First-principles data

B1 AlN was studied in DFT-PBEsol (remark: without LO-TO splitting), where its highest phonon wavenumber at q = 0 (without LO–TO splitting) equals 466 cm^-1. Experimentally, AlN (F-43m) has a highest zone-centre phonon of 646 cm⁻¹ (film, infrared spectroscopic ellipsometry). Within DFT-r2SCAN, ordered In0.5Ga0.5P (space group Pmn21, No. 31) ((001) in-plane biaxial strain of -2.25%) (remark: without LO-TO splitting) is found to have a highest phonon wavenumber at q = 0 (without LO–TO splitting) of 381 cm^-1. As measured, unstrained In0.5Ga0.5P (alloy, F-43m) has a highest zone-centre phonon of 372 cm⁻¹ (infrared transmission). V2O5 (space group R-3m, No. 166) was studied in DFT-PBE (remark: without LO-TO splitting), where its highest phonon wavenumber at q = 0 (without LO–TO splitting) equals 1032 cm^-1. As measured, V2O5 (layered V2O5 (PDF 41-1426), Pmmn) has a highest zone-centre phonon of 996 cm⁻¹ (powder, operando Raman spectroscopy). AgW (space group Pm-3m, No. 221) (pressure: 4 GPa) was studied in EAM (force field) (remark: without LO-TO splitting), where its highest phonon wavenumber at q = 0 (without LO–TO splitting) equals 198 cm^-1.